Br₆CsGe₂K (Pm, No. 6), -1% [100] uniaxial strain by PBEsol => cell volume per atom 34.4 Å3/atom
GeMg₁₂NiSi₄ (P6̄2m, No. 189) by PBE => cell volume per atom 19.3 Å3/atom
α-tin by PBE+D3(BJ) => cell volume per atom 36.0 Å3/atom; vs observed: volume = 34.19 Å³/atom (diffraction)
ordered Ge₁.₅Si₁.₅N₄ (P31c, No. 159) by r2SCAN => cell volume per atom 11.3 Å3/atom
orthorhombic platinum silicide by PBEsol => cell volume per atom 15.0 Å3/atom; vs observed: volume = 14.79 Å³/atom (diffraction)
Ta2NbN3 (P-62c) by r2SCAN => cell volume per atom 11.4 Å3/atom
monoclinic AlNbO4 (C2/m), -1.2% uniaxial strain along [100] by MACE-MPA-0 (machine-learned potential) => cell volume per atom 12.3 Å3/atom
CSi₃ (R3m, No. 160), external pressure of 5 GPa by PBEsol => cell volume per atom 13.6 Å3/atom